| Crystal | Symmetry | Case | Functional | Remark | Result | observed |
|---|---|---|---|---|---|---|
| Ge3Si3N8 | C2 | -2.4% biaxial strain in the (010) plane | PET-OMat-S (machine-learned potential) | - | volume 10.4 Å³ per atom | - |
| wurtzite AlN | P63mc | -1% biaxial strain in the (0001) plane | LDA | without LO-TO splitting | highest zone-center phonon frequency 742 cm⁻¹ | AlN (F-43m): highest zone-centre phonon = 646 cm⁻¹ (film, infrared spectroscopic ellipsometry) |
| Sr2SI2 | Ibam | - | PBE | - | volume 40.8 Å³ per atom | - |
| Mn2HgTe3 | I-4m2 | magnetic ordering: ferromagnetic | PBE | - | largest spin moment on one atom 4.231 μB | - |
| MgCd2ZnTe4 | Cm | uniaxial strain ε = +0.5% along [001] | LDA | - | hole mass (harmonic mean over directions) 0.186 m_e | - |
| NaBiO2 | C2/c | - | PBE+D4 | - | mean electron effective mass 0.36 electron masses | - |
| fluorite-type Al2Cu | - | biaxial ε_∥ = -1%, (001) plane | LDA | without LO-TO splitting | highest zone-center phonon frequency 309 cm⁻¹ | - |
| Ba3PdMnO6 | R-3c | - | PBE+U | - | lattice constant a 10.21 Å; lattice constant c 11.60 Å | - |
| CsRe2O6 | Fd-3m | - | TPSS | - | net magnetic moment 0.26 μB per atom | - |
| Hf2GeSiO8 | Cmm2 | - | PBE0@PBE | - | calculated smallest direct gap 5.167 eV | - |
| MnBi | P63/mmc | at 3 GPa | revTPSS | - | volume 21.3 Å³ per atom | MnBi (P63/mmc) at ambient pressure: volume = 24.50 Å³/atom (diffraction) |
| Mg4SnSiO8 | F-43m | - | MACE-MPA-0 (machine-learned potential) | - | shear modulus (Hill average) 80.67 GPa; Young's modulus (Hill average) 206.8 GPa; elastic constant C11 238.2 GPa; elastic constant C12 117.6 GPa; elastic constant C44 98.02 GPa; Poisson's ratio (Hill average) 0.282 | - |
| chalcopyrite AgGaTe2 | - | - | MACE-MPA-0 (machine-learned potential) | - | volume 31.8 Å³ per atom | volume = 29.51 Å³/atom (diffraction) |
| ZrSSe | - | sheet, at the lattice parameters of SnSSe | LDA | - | calculated smallest direct gap 1.162 eV | - |
| NaLaHf2O6 | P4/mmm | at 6 GPa | MACE-MPA-0 (machine-learned potential) | - | volume 13.4 Å³ per atom | - |
| Dy2IrNi | Fm-3m | uniaxial strain ε = +0.5% along [001] | PET-OMat-S (machine-learned potential) | - | volume 19.7 Å³ per atom | - |
| CoPtNi2 | Cmmm | - | EAM (force field) | - | lowest optical phonon at the zone centre (negative if imaginary) 88.48 cm⁻¹ | - |
| Na6TiCrO7 | Pc | - | r2SCAN | - | net magnetic moment 0.13 μB per atom | - |
| KLiH2O2 | Pm | biaxial ε_∥ = -2%, (100) plane | PBE | - | longest distance from H to its first shell of neighbours 0.973 Å; strain normal to the (100) plane 1.707 % | - |
| LiAlH4 | P-43m | - | PBE | - | volume 11.2 Å³ per atom | LiAlH4 (P21/c): volume = 11.47 Å³/atom (diffraction) |
| AuCu3Sn4 | P-6m2 | +5.4% shear strain between [1-100] and [0001] | PBEsol | - | density of states within about 0.4 eV of the Fermi level 0.343 states/eV per atom; energy relative to the unstrained cell 8.318 meV/atom; shear stress 2.678 GPa | - |
| ScGa3O6 | Cm | - | PW91 | - | formation energy -2.30 eV per atom | - |
| high-temperature hexagonal CsCuCl3 | - | under 1 GPa pressure | PBEsol | - | net magnetic moment 0.20 μB per atom | - |
| CdZnAl4O8 | F-43m | - | RPBE | - | calculated band gap 3.11 eV | - |
| ordered Ge0.5Si0.5O2 | C2 | under 4 GPa pressure | PBEsol | - | volume 13.6 Å³ per atom | - |
| Sn7MgO8 | R3m | - | rev-vdW-DF2 | - | volume 18.4 Å³ per atom | - |
| PdCrO2 | C2/m | - | PBE | - | shortest distance from Cr to its first shell of neighbours 1.981 Å; longest distance from Cr to its first shell of neighbours 1.981 Å | - |
| MnCoPt3Ni3 | P-4m2 | - | SevenNet-l3i5 (machine-learned potential) | - | volume 13.0 Å³ per atom | - |
| Na4HgAs2 | R-3m | - | r2SCAN | doubtful | static dielectric constant 9.3 | - |
| SiGe | Pmma | - | PBE | - | volume 21.9 Å³ per atom | - |
| V3PtB3 | Cmcm | - | PBE | - | net magnetic moment 0.00 μB per atom | - |
| In3Na5O4 | C2/m | - | PBEsol | - | volume 17.2 Å³ per atom | - |